How well do first-principles methods describe C4H8Br2N4 (P21/c)?

### Volume
| source | value | notes |
|---|---|---|
| r²SCAN+rVV10 | 11.41 Å³/atom | calculated |
| lab | 11.88 Å³/atom | 173 K, diffraction |